First-principles data

[DFT (r2SCAN)] Nb3Cr [C2/m]: density of states within about 0.2 eV of the Fermi energy = 0.942 states/eV per atom, average electron speed at the Fermi level = 4.342 10⁵ m/s
[B1WC] LiZnCdGaSe4 [I-4]: theoretical lowest direct band-gap energy E_dir = 2.400 eV
[hybrid DFT (HSE06)] Na2InBiI6 [R3], +0.5% biaxial strain in the (0001) plane: theoretical lowest direct band-gap energy E_dir = 2.290 eV, hole eff. mass (directional harmonic avg.) = 0.459 m_e, strain energy per atom = 0.082 meV/atom, average in-plane normal stress (+ tensile, − compressive) = 0.073 GPa
[MACE-MPA-0 (machine-learned potential)] Co3Ir4 [I4/mmm]: C44 = 190.5 GPa, Poisson's ratio (Voigt–Reuss–Hill average) = 0.268, longitudinal wave velocity of the polycrystalline aggregate = 5.479 km/s, isotropic aggregate V_S = 3.086 km/s, θ_D^el = 433.1 K
[LDA (VWN)] Al2SeSCl2 [Pm]: theoretical lowest direct band-gap energy E_dir = 3.332 eV
[DFT (r2SCAN)] YFeNi4 [F-43m]: ΔH_f = -0.2 eV atom⁻¹
[N12-SX] BaCaGeS4 [P21/m]: theoretical lowest direct band-gap energy E_dir = 3.751 eV
[HSE12] LiBiOSe [P4/nmm]: theoretical lowest direct band-gap energy E_dir = 2.434 eV
[hybrid DFT (HSE06)] KNiGaF6 [P312], spins up-up-down (remark: doubtful: the k-mesh, or the interpolation on it, may be too coarse): total energy relative to the ferromagnetically initialised calculation = -0.340 meV per Ni atom
[DFT-PBEsol] Al2B2P3As [P3m1]: bulk modulus B = 102 GPa
[hybrid DFT (HSE06)] B20 CoSi [P213]: ΔH_f = -0.4 eV atom⁻¹ [expt.: formation enthalpy -24 kcal/mol, or -0.52 eV/atom (FeSi type)]
[HSE06+D3] C4H10N4O2 [P-1], at 2 GPa: volume per atom = 8 Å³ per atom [expt.: C4H10N4O2 (P-1) at ambient pressure: volume 8.77 Å³/atom (295 K, diffraction)]
[HSE06+D3] ScAl3S4F4 [P3m1], on the lattice of Al3GaS4F4: theoretical lowest direct band-gap energy E_dir = 4.888 eV, hole eff. mass (directional harmonic avg.) = 2.856 m_e, VRH shear modulus G = 12.34 GPa, modulus of elasticity (Hill average) = 32.92 GPa, C11 = 81.81 GPa, C12 = 35.61 GPa
[hybrid DFT (HSE06)] Zn2GeSn3O6 [Cm]: volume per atom = 17 Å³ per atom
[DFT-PBEsol] Mn2FePb3 [Cmmm]: density of states within about 0.2 eV of the Fermi energy = 0.642 states/eV per atom, spin polarisation in the vicinity of the Fermi level = -7.09 %, maximum spin magnetic moment on a single atom = 2.471 Bohr magnetons, μ_orb of the most magnetic element = 0.061 Bohr magnetons, VRH shear modulus G = 52.89 GPa, modulus of elasticity (Hill average) = 132.7 GPa
[r2SCANh] C9H8BrNO2 [P-1], at 8 GPa: theoretical band gap = 2.1 eV
[rVV10] GeH3Cl [Cmc21], at 1 GPa (remark: doubtful): hole eff. mass (directional harmonic avg.) = 1.167 m_e
[r2SCAN+rVV10] HfSnMgN [Cmcm]: density of states within about 0.2 eV of the Fermi energy = 0.347 states/eV per atom
[DFT-PBEsol] InAl5P5Sb [Cm]: volume per atom = 23 Å³ per atom
[MACE-MPA-0 (machine-learned potential)] KBa2O6Br [R-3] (remark: doubtful): bulk modulus B = 72 GPa
[optB88-vdW] Ba3SrAu2O [Cmme]: density of states within about 0.4 eV of the Fermi energy = 0.740 states/eV per atom
[hybrid DFT (HSE06)] orthorhombic inverse perovskite Sr3SiO, -1.2% biaxial strain in the (001) plane: theoretical lowest direct band-gap energy E_dir = 0.813 eV [expt.: unstrained Sr3SiO (Pnma): band gap 0.84 eV (powder, diffuse reflectance)]
[DFT-PBEsol] PbMgSe2 [P4/mmm], P-1 order with 67% unlike pairs: relative energy vs. C2/m ordering = 63.74 meV/atom
[DD-r2SCANH] KVN2 [Fd-3m]: theoretical band gap = 1.0 eV
[HSEsol+SOC] RuCoAg2Al6 [P3m1], -3.6% biaxial strain in the (10-10) plane, other dimensions held: theoretical band gap = 0.0 eV
[MACE-MPA-0 (machine-learned potential)] quaternary Heusler MnFeCoGa [F-43m], +0.75% biaxial strain in the (001) plane: strain energy per atom = 0.684 meV/atom, average in-plane normal stress (+ tensile, − compressive) = 1.239 GPa
[r2SCAN0] CSe2 [P42/mnm], at 1 GPa: theoretical band gap = 3.7 eV
[DFT-PBEsol] Cs3Rb2CuBiSb [R3m], at 2 GPa: volume per atom = 37 Å³ per atom
[hybrid DFT (HSE06)] LiCa2AgCl6 [R3], -1% biaxial strain in the (0001) plane: lattice strain Δd/d_0 of the (0001) planes = 0.912 %
[MACE-MPA-0 (machine-learned potential)] Ga2AlN2P [Imm2] (remark: without LO-TO splitting): highest phonon wavenumber at q = 0 (without LO–TO splitting) = 536 cm-1
[DFT-PBEsol] Sr2CuMnO3Se [P4/nmm]: net magnetic moment μ = 0.5 μB/atom
[rSCAN] KBaP [F-43m], +2.4% biaxial strain in the (110) plane: electron effective mass m* = 0.26 m_e